compound & symmetry & case & theory & remark & result & measured \\
\hline
Ti$_{2}$W$_{5}$ & C2/m, monoclinic & +1.6% axial strain in the [010] direction & DFT-r2SCAN & - & lattice constant a 9.987 Å; lattice constant b 3.224 Å; lattice constant c 7.065 Å; density 14.96 g/cm³; mean distance to the nearest neighbour 2.719 Å; shortest distance from Ti to its first shell of neighbours 2.751 Å & - \\
InCrO$_{2}$ & C2/m, monoclinic & +1.5% (010) biaxial strain & DFT-r2SCAN & - & volume 12.9 Å³ per atom & - \\
Na$_{2}$TlInBr$_{4}$ & Imma, orthorhombic & - & PET-MAD-S 1.6 (machine-learned potential) & - & bulk modulus 21 GPa & - \\
PbNb2O6 & Pmma & - & GAM & - & volume 14.7 Å³ per atom & PbNb2O6 (R3m): volume 13.62 Å³/atom (diffraction) \\
CdO & Fm-3m & -1% biaxial strain in the (001) plane & DFT-r2SCAN & doubtful: the gap is so narrow that the bands may be crossed or inverted & theoretical smallest direct gap 1.468 eV & unstrained CdO (rocksalt, Fm-3m): smallest direct gap 2.35 eV (direct optical gap) \\
Mg2B3 & C2/m & - & RPA@r2SCAN & doubtful: the cell's symmetry or starting geometry may have kept it from a lower structure & formation energy 0.52 eV per atom & - \\
Pd$_{2}$TeSeO$_{6}$ & Cm, monoclinic & -1% axial strain in the [010] direction & rVV10 & - & lattice constant a 8.207 Å; lattice constant b 7.044 Å; lattice constant c 6.468 Å; density 5.697 g/cm³; mean distance to the nearest neighbour 1.884 Å; shortest distance from Se to its first shell of neighbours 1.740 Å & - \\
Ca$_{2}$ScIn$_{3}$O$_{8}$ & Cm, monoclinic & - & DFT-r2SCAN & - & formation energy -2.60 eV per atom & - \\
Ti$_{2}$IrAl$_{5}$ & C2/m, monoclinic & - & DFT-r2SCAN & - & bulk modulus 140 GPa & - \\
ordered SnSi$_{0.5}$Ge$_{2.5}$C & Cm, monoclinic & - & DFT-r2SCAN & - & volume 19.6 Å³ per atom & - \\
Pt$_{8}$Zr & I4/mmm, tetragonal & - & MACE-MPA-0 (machine-learned potential) & - & formation energy -0.49 eV per atom & - \\
BeSe & P$\bar{3}$m1, trigonal & - & r2SCAN+rVV10 & - & elastic constant C33 33.73 GPa; elastic constant C44 5.60 GPa; Poisson's ratio (Hill average) 0.258 & - \\
WRu$_{8}$ & I4/mmm, tetragonal & - & MACE-MPA-0 (machine-learned potential) & - & shear modulus (Hill average) 186.3 GPa; Young's modulus (Hill average) 470.4 GPa; elastic constant C11 604.1 GPa; elastic constant C12 149.6 GPa; elastic constant C13 239.0 GPa; elastic constant C33 506.4 GPa & - \\
Li$_{2}$NiPbO$_{4}$ & P2/m, monoclinic & - & DFT-HSE06 & - & largest spin moment on one atom 1.736 μB & - \\
V$_{2}$CrRh$_{5}$ & Cm, monoclinic & - & OFR2 & doubtful & density of states within about 0.4 eV of the Fermi level 0.962 states/eV per atom; spin polarisation near the Fermi level 1.41 %; largest spin moment on one atom 2.139 μB & - \\
TaRh & Cmmm, orthorhombic & - & LAK & doubtful: the average over energy may be far from the value at the Fermi level itself, and can even change the other way & density of states within about 0.2 eV of the Fermi level 0.738 states/eV per atom & - \\